Calculations on Al2ZnS2Se2 (Cmm2) with SevenNet-0+D3(BJ) (machine-learned potential) yield a polycrystalline shear modulus in the Voigt-Reuss-Hill approximation of 24.70 GPa, an isotropic Young's modulus in the Voigt–Reuss–Hill (VRH) scheme of 63.71 GPa, a Hill-averaged Poisson ratio of 0.290, a polycrystalline P-wave velocity of 4.742 km/s, a speed of sound (shear waves, polycrystal) of 2.580 km/s and a Θ_D (elastic) of 306.6 K.
Calculations on SnGe4SiN8 (Pm) with MACE-MPA-0+D3(BJ) (machine-learned potential) yield a polycrystalline shear modulus in the Voigt-Reuss-Hill approximation of 57.82 GPa and an isotropic Young's modulus in the Voigt–Reuss–Hill (VRH) scheme of 155.7 GPa.
Calculations on ZnYLiP2 (Pmmm) with PET-OMAD-S (machine-learned potential) yield a polycrystalline shear modulus in the Voigt-Reuss-Hill approximation of 43.72 GPa, an isotropic Young's modulus in the Voigt–Reuss–Hill (VRH) scheme of 111.0 GPa, a Hill-averaged Poisson ratio of 0.270, a polycrystalline P-wave velocity of 5.510 km/s, a speed of sound (shear waves, polycrystal) of 3.093 km/s and a Θ_D (elastic) of 404.8 K.
Calculations on Sc10Ge3Si3 (P-62m) with MACE-MPA-0 (machine-learned potential) yield a polycrystalline shear modulus in the Voigt-Reuss-Hill approximation of 64.76 GPa, an isotropic Young's modulus in the Voigt–Reuss–Hill (VRH) scheme of 152.2 GPa, a C11 of 185.8 GPa, a C12 of 41.83 GPa, a C13 of 31.62 GPa and a C33 of 131.7 GPa.
Calculations on PbPtBa (P-6m2) with PET-MAD-S 1.6 (machine-learned potential) yield a polycrystalline shear modulus in the Voigt-Reuss-Hill approximation of 11.81 GPa, an isotropic Young's modulus in the Voigt–Reuss–Hill (VRH) scheme of 32.76 GPa, a C11 of 84.46 GPa, a C12 of 74.67 GPa, a C13 of 32.28 GPa and a C33 of 44.78 GPa.
With PET-OMat-S (machine-learned potential), we obtain for AgAuLa2Sb4 (P-4m2) a polycrystalline shear modulus in the Voigt-Reuss-Hill approximation of 32.42 GPa, an isotropic Young's modulus in the Voigt–Reuss–Hill (VRH) scheme of 82.47 GPa, a C11 of 105.1 GPa, a C12 of 44.18 GPa, a C13 of 43.33 GPa and a C33 of 76.74 GPa.
With MACE-MPA-0 (machine-learned potential), we obtain for PbBiO2 (P63/mmc) a polycrystalline shear modulus in the Voigt-Reuss-Hill approximation of 27.15 GPa, an isotropic Young's modulus in the Voigt–Reuss–Hill (VRH) scheme of 72.11 GPa, a C11 of 84.58 GPa, a C12 of 42.47 GPa, a C13 of 52.63 GPa and a C33 of 229.2 GPa.
Calculations on Au2ZnSnTe4 (I-42m) with MACE-MPA-0 (machine-learned potential) yield a polycrystalline shear modulus in the Voigt-Reuss-Hill approximation of 9.56 GPa, an isotropic Young's modulus in the Voigt–Reuss–Hill (VRH) scheme of 26.55 GPa, a C11 of 46.81 GPa, a C12 of 36.42 GPa, a C13 of 35.46 GPa and a C33 of 48.44 GPa.
With r2SCAN+D3(BJ), we obtain for beta-CuBr (P63mc) a polycrystalline shear modulus in the Voigt-Reuss-Hill approximation of 10.68 GPa, an isotropic Young's modulus in the Voigt–Reuss–Hill (VRH) scheme of 30.00 GPa, a C11 of 65.18 GPa, a C12 of 46.90 GPa and a C13 of 41.49 GPa.
With PET-OMat-S (machine-learned potential), we obtain for AlGa2Sb3 (Imm2) a polycrystalline shear modulus in the Voigt-Reuss-Hill approximation of 29.49 GPa and an isotropic Young's modulus in the Voigt–Reuss–Hill (VRH) scheme of 73.25 GPa.
With PET-MAD-S 1.6+D3(BJ) (machine-learned potential), we obtain for Y6InAlN8 (C2/m) a polycrystalline shear modulus in the Voigt-Reuss-Hill approximation of 99.84 GPa and an isotropic Young's modulus in the Voigt–Reuss–Hill (VRH) scheme of 248.9 GPa.
With PET-OMAD-S (machine-learned potential), we obtain for rock-salt BaO (Fm-3m) a polycrystalline shear modulus in the Voigt-Reuss-Hill approximation of 38.11 GPa, an isotropic Young's modulus in the Voigt–Reuss–Hill (VRH) scheme of 97.32 GPa, a C11 of 132.6 GPa, a C12 of 42.67 GPa and a C44 of 34.13 GPa. Experimentally, it has a shear modulus of 36 GPa (cubic, single crystal, 298 K, Hill average from single-crystal moduli), a C11 of 125.7 GPa (single crystal, 293 K, ultrasonic), a C12 of 48.1 GPa (single crystal, 293 K, ultrasonic) and a C44 of 35.5 GPa (single crystal, 293 K, ultrasonic).
With PET-OMAD-S (machine-learned potential), we obtain for Mo4NbTaP6 (Cm) a polycrystalline shear modulus in the Voigt-Reuss-Hill approximation of 109.3 GPa, an isotropic Young's modulus in the Voigt–Reuss–Hill (VRH) scheme of 278.5 GPa, a Hill-averaged Poisson ratio of 0.274, a polycrystalline P-wave velocity of 6.612 km/s, a speed of sound (shear waves, polycrystal) of 3.688 km/s and a Θ_D (elastic) of 501.1 K.
With SevenNet-0 (machine-learned potential), we obtain for NiSe (Fm-3m) (3 GPa) a polycrystalline shear modulus in the Voigt-Reuss-Hill approximation of 28.90 GPa, an isotropic Young's modulus in the Voigt–Reuss–Hill (VRH) scheme of 79.85 GPa, a C11 of 199.6 GPa, a C12 of 68.74 GPa, a C44 of 15.51 GPa and a Hill-averaged Poisson ratio of 0.382.
Calculations on ZnHgC2O6 (R-3) with MACE-MPA-0 (machine-learned potential) yield a polycrystalline shear modulus in the Voigt-Reuss-Hill approximation of 23.75 GPa, an isotropic Young's modulus in the Voigt–Reuss–Hill (VRH) scheme of 66.02 GPa, a C11 of 167.0 GPa, a C12 of 103.9 GPa, a C13 of 67.56 GPa and a C33 of 118.7 GPa.
Calculations on TiHf2C3 (P-3m1) with PET-OMAD-S (machine-learned potential) yield a polycrystalline shear modulus in the Voigt-Reuss-Hill approximation of 167.8 GPa, an isotropic Young's modulus in the Voigt–Reuss–Hill (VRH) scheme of 404.9 GPa, a C11 of 449.4 GPa, a C12 of 118.6 GPa, a C13 of 126.8 GPa and a C33 of 424.9 GPa.
With PET-OMat-S (machine-learned potential), we obtain for Al2SrTe4 (I422) (at the lattice parameters of BaAl2Te4) a polycrystalline shear modulus in the Voigt-Reuss-Hill approximation of 9.01 GPa, an isotropic Young's modulus in the Voigt–Reuss–Hill (VRH) scheme of 22.76 GPa, a C11 of 19.53 GPa, a C12 of 14.41 GPa, a C13 of 7.83 GPa and a C33 of 50.93 GPa.
Calculations on Pb3SeTe2 (P-6m2) with MACE-MPA-0 (machine-learned potential) yield a polycrystalline shear modulus in the Voigt-Reuss-Hill approximation of 14.72 GPa, an isotropic Young's modulus in the Voigt–Reuss–Hill (VRH) scheme of 39.13 GPa, a C11 of 50.73 GPa, a C12 of 28.53 GPa, a C13 of 29.00 GPa and a C33 of 72.94 GPa.
Calculations on Te (Pm-3m) with r2SCAN (remark: doubtful) yield a polycrystalline shear modulus in the Voigt-Reuss-Hill approximation of 6.46 GPa, an isotropic Young's modulus in the Voigt–Reuss–Hill (VRH) scheme of 18.64 GPa, a C11 of 80.04 GPa and a C12 of 42.01 GPa. Measurements on Te (P3121) find a Young's modulus of 41.2 GPa (291 K). Measurements on Te (trigonal, P3121) find a shear modulus of 16 GPa.
Calculations on GaMg3P (Pm-3m) with PET-MAD-S 1.6 (machine-learned potential) yield a polycrystalline shear modulus in the Voigt-Reuss-Hill approximation of 20.22 GPa, an isotropic Young's modulus in the Voigt–Reuss–Hill (VRH) scheme of 52.82 GPa, a C11 of 96.70 GPa, a C12 of 19.65 GPa, a C44 of 12.74 GPa and a Hill-averaged Poisson ratio of 0.306.
With revPBE, we obtain for galena (PbS) (Fm-3m) a polycrystalline shear modulus in the Voigt-Reuss-Hill approximation of 28.90 GPa, an isotropic Young's modulus in the Voigt–Reuss–Hill (VRH) scheme of 72.47 GPa, a C11 of 114.1 GPa, a C12 of 16.53 GPa, a C44 of 20.07 GPa and a Hill-averaged Poisson ratio of 0.254. In the lab, it shows a shear modulus of 27.9 GPa (isotropic average of measured elastic constants), a Young's modulus of 71.5 GPa (galena), a C11 of 127 GPa (galena, single crystal, 298 K), a C12 of 29.8 GPa (300 K), a C44 of 23 GPa (300 K) and a Poisson's ratio of 0.27 (polycrystal, PECS sintered).
Calculations on Cd3Hg5S8 (P3m1) with PET-MAD-S 1.6 (machine-learned potential) yield a polycrystalline shear modulus in the Voigt-Reuss-Hill approximation of 12.70 GPa, an isotropic Young's modulus in the Voigt–Reuss–Hill (VRH) scheme of 35.43 GPa, a C11 of 75.29 GPa, a C12 of 51.77 GPa, a C13 of 42.62 GPa and a C33 of 83.86 GPa.
Calculations on TiSiO4 (F-43m) with PBE yield a polycrystalline shear modulus in the Voigt-Reuss-Hill approximation of 25.74 GPa, an isotropic Young's modulus in the Voigt–Reuss–Hill (VRH) scheme of 71.70 GPa, a Hill-averaged Poisson ratio of 0.393, a polycrystalline P-wave velocity of 8.870 km/s and a speed of sound (shear waves, polycrystal) of 3.731 km/s.
Calculations on SnGeS2Se2 (Pm) with r2SCAN+D3(BJ) yield a polycrystalline shear modulus in the Voigt-Reuss-Hill approximation of 22.16 GPa, an isotropic Young's modulus in the Voigt–Reuss–Hill (VRH) scheme of 55.24 GPa and a Hill-averaged Poisson ratio of 0.246.